Simulation summary

DFT (PBEsol) run on NiZnSn2 [P-3m1], at 2.5 GPa finished: lowest Γ-point phonon frequency excluding acoustic modes (imaginary reported as negative) = 127.3 cm-1
r2SCAN meta-GGA run on BaPd₅ [P6/mmm, no. 191] finished: electronic density of states near the Fermi level (within about 0.2 eV) = 0.900 states/eV per atom
r2SCAN meta-GGA run on cubic CaRuO3 [Pm-3m] finished: electronic density of states near the Fermi level (within about 0.2 eV) = 0.983 states/eV per atom, highest spin magnetic moment among all atomic sites = 0.001 μB
DFT (PBE) run on ordered W₀.₅Mo₀.₅O₃, atomically thin sheet (remark: doubtful) finished: electron affinity = 7.32 eV
DFT (PBEsol) run on Fe₃Sn [Fm-3m, no. 225] finished: lowest Γ-point phonon frequency excluding acoustic modes (imaginary reported as negative) = 178.8 cm-1
DFT (PBEsol) run on ordered Ba₀.₅Sr₀.₅ZrO₃ [Amm2, no. 38], shear strain of +3% between the [010] and [001] directions finished: me* = 0.60 m₀
rVV10 run on NbW₃S₇Se [Pm, no. 6], +2% [100] uniaxial strain finished: electronic density of states near the Fermi level (within about 0.4 eV) = 0.231 states/eV per atom
MACE-MPA-0 (machine-learned potential) run on WRuIr₂O₈ [Cmmm, no. 65] finished: volume = 11.3 Å3/atom
r2SCAN+rVV10 run on platinum disulfide [P-3m1, no. 164] (remark: doubtful: it relaxed to a cell whose proportions differ from the given one's by over 8%; without LO-TO splitting) finished: highest Γ-point phonon frequency = 344 cm-1; vs experiment: PtS2 (P-3m1): highest zone-centre phonon 343 cm⁻¹ (film, Raman)
DFT-LDA run on InGa2P3 [Cm], +1.5% uniaxial strain along [100] finished: volume = 21.5 Å3/atom
r2SCAN meta-GGA run on Ga₅InN₆ [P3m1, no. 156], (0001) in-plane biaxial strain of -1% finished: volume = 11.9 Å3/atom
PET-OMAD-S+D3(BJ) (machine-learned potential) run on niobium oxytrichloride [P4₂/mnm, no. 136] finished: volume = 21.5 Å3/atom; vs experiment: volume 23.40 Å³/atom (diffraction)
WC run on Al₆As₅Sb [Cm, no. 8] finished: me* = 0.14 m₀
DFT (PBE) run on K2AgTlI6 [Fm-3m], at 2 GPa finished: lattice parameter a = 11.67 Å, crystallographic density Dx = 4.813 g/cm^3, avg. NN distance rNN = 3.119 Å, average nearest-neighbor distance at the 6-coordinate Tl site = 2.985 Å
r2SCAN meta-GGA run on Ni₃Cu₃Al₂ [P-4m2, no. 115] finished: electronic density of states near the Fermi level (within about 0.2 eV) = 0.313 states/eV per atom
DFT (PBE) run on TiNbN₂ [P4/mmm, no. 123], (001) in-plane biaxial strain of +1.5% finished: lattice parameter a = 3.120 Å, lattice parameter c = 4.298 Å, crystallographic density Dx = 6.697 g/cm^3, avg. NN distance rNN = 2.149 Å, shortest bond length from Ti to its first coordination sphere = 2.149 Å, longest Ti–neighbour distance in the first coordination sphere = 2.206 Å